- ordered Ba0.5Sr0.5In3 (space group Fm-3m, cubic), on the lattice of BaSrPb6: r2SCAN mean distance to the closest neighbouring atom 3.576 Å, average In-site bond length (12 nearest neighbors) 3.576 Å
- In6 S1 Se5, nanosheet: r2SCAN m_e* 0.21 m_0
- Ca2 Li1 Mg1 (space group Fm-3m, cubic), -1% biaxial strain in the (001) plane: PET-OMAD-S (machine-learned potential) V/N 30.1 Å3/atom
- ordered In0.5Ga0.5Se (space group R3m, rhombohedral), +4.5% uniaxial strain along [1-100], other dimensions held: LDA frequency of the lowest Γ-point optical mode (negative values denote imaginary frequencies) 45.46 cm^-1
- rutile-type RuO2, -2.4% biaxial strain in the (001) plane: GFN1-xTB (tight binding) V/N 10.2 Å3/atom [experimental value: unstrained RuO2 (P42/mnm): volume = 10.46 Å³/atom (diffraction)]
- NbSi7C8 (space group P3m1): MS2 density of states N(E) averaged over approximately E_F ± 0.4 eV 0.122 states/eV per atom
- N2 V1 Zr1 (space group R-3m, rhombohedral): TPSS (remark: doubtful: it includes the strain energy of another functional's geometry) formation enthalpy -1.38 eV per atom
- Fe1 Ir1 Mn2 (space group Fm-3m, cubic), +1% uniaxial strain along [001]: PBEsol magnetic moment per atom 1.76 μB per atom
- rocksalt BiSe: PBE cell parameter a 6.163 Å, theoretical density 8.172 g/cc, mean distance to the closest neighbouring atom 3.081 Å, distance from bismuth to the closest atom in its first coordination shell 3.081 Å, distance from bismuth to the furthest atom in its first coordination sphere 3.081 Å [experimental value: a = 5.99 Å (halite, 298 K); BiSe (hexagonal, P-3m1): density = 8.4 g/cm³]
- B4 W1 Zr1 (space group P-6m2, hexagonal): PBE theoretical density 8.724 g/cc, mean distance to the closest neighbouring atom 1.979 Å, cell parameter a 3.064 Å, unit cell dimension c 14.90 Å, average Zr-site bond length (10 nearest neighbors) 2.527 Å
- Al2 As5 Ga2 In1 (space group Cm, monoclinic), +1% uniaxial strain along [010]: PBE distance from arsenic to the furthest atom in its first coordination sphere 2.661 Å, ⟨ε_⊥⟩ -0.240 %
- O1 Se4 Sr5 (space group I4/mmm, tetragonal): MACE-MPA-0 (machine-learned potential) G_Hill 29.74 GPa, VRH-averaged elastic modulus E 73.57 GPa, C11 82.10 GPa, C12 32.79 GPa, C13 20.16 GPa, C33 109.8 GPa
- SnSiS4 (space group C2): PBEsol average first-shell bond length around the S site 2.194 Å
- I1 Mg1 S2 Sc1 (space group I-4m2, tetragonal), -1.5% biaxial strain in the (001) plane: r2SCAN strain component in the direction normal to (001) 1.550 %
- ordered W0.125Mo0.875N (space group P-6m2, hexagonal), +0.8% biaxial strain in the (0001) plane: PBE density of states N(E) averaged over approximately E_F ± 0.4 eV 0.417 states/eV per atom, strain-induced change in total energy 2.532 meV/atom, average in-plane stress (tensile positive) 5.442 GPa
- Ba1 Sb2 Te4, nanosheet: r2SCAN ionization potential 5.57 eV
- Ge2Sb2Te5 (space group P1), P1 order with 56% unlike pairs: PBE V/N 31.9 Å3/atom
- Ge2 Lu1 Ni1 (space group Immm, orthorhombic): PBE V/N 17.2 Å3/atom [experimental value: volume = 16.95 Å³/atom (293 K, diffraction)]
- N1 V2 (space group P42/mnm, tetragonal): PBE formation enthalpy -0.91 eV per atom [experimental value: N1 V2 (P-31m): formation enthalpy = -264.5 kJ/mol (298 K)]
- Ca2ReCrO6 (space group Fm-3m): PBE+U cell parameter a 7.815 Å
- Nb3 Sb1 (space group Pm-3n, cubic): r2SCAN cell parameter a 5.281 Å, theoretical density 9.032 g/cc, mean distance to the closest neighbouring atom 2.718 Å, distance from niobium to the closest atom in its first coordination shell 2.640 Å, distance from niobium to the furthest atom in its first coordination sphere 3.234 Å [experimental value: a = 5.264 Å (β-W), density = 8.83 g/cm³ (β-W)]
- Ni3 Pd1 (space group Pmmm, orthorhombic): PET-OMat-S (machine-learned potential) V/N 12.0 Å3/atom
- ordered GaP0.5As0.5 (space group P-4m2, tetragonal), -0.5% biaxial strain in the (100) plane: GW (G₀W₀@PBE) computed min. direct gap 1.782 eV [experimental value: GaP0.5As0.5 (alloy, F-43m): smallest direct gap = 2.04 eV (polycrystal, 1e+17 carriers per cm³, 300 K, electroreflectance)]
- N2 Sr1 Zr1 (space group R-3m, rhombohedral), -1.6% biaxial strain in the (0001) plane: HSE06@PBE computed min. direct gap 1.757 eV
- O6 Pb2 Sn1 Ti1 (space group P4/mmm, tetragonal): SevenNet-l3i5 (machine-learned potential) formation enthalpy -1.82 eV per atom
- 2H-WSe2 (space group P63/mmc): GW (G₀W₀@LDA) computed E_gap 1.36 eV [experimental value: band gap = 1.2 eV (n-type)]
- Mo1 Se4 Ta1 (space group P-6m2, hexagonal), -0.8% uniaxial strain along [11-20]: rev-vdW-DF2 computed E_gap 0.00 eV
- C2 Ta1 Ti1 V1 W1 (space group Pm, monoclinic): r2SCAN distance from vanadium to the closest atom in its first coordination shell 2.059 Å, distance from vanadium to the furthest atom in its first coordination sphere 2.091 Å
- Cl3 Y1 (space group P63/m, hexagonal), -2.4% uniaxial strain along [0001]: r2SCAN strain-induced change in total energy 0.717 meV/atom, σ_uniaxial (tensile > 0) -0.613 GPa
- Hf1 S4 Sn1 (space group Pc, monoclinic): PET-OMat-S (machine-learned potential) (remark: without LO-TO splitting) maximum zone-center phonon frequency (no LO-TO splitting) 343 cm^-1
- GdTiO3 (space group Pnma): PBE+U V/N 12.0 Å3/atom
- Ga2TeSe (space group P-3m1): r2SCAN+D3(BJ) direction-averaged hole mass m_h (harmonic mean) 0.203 m_0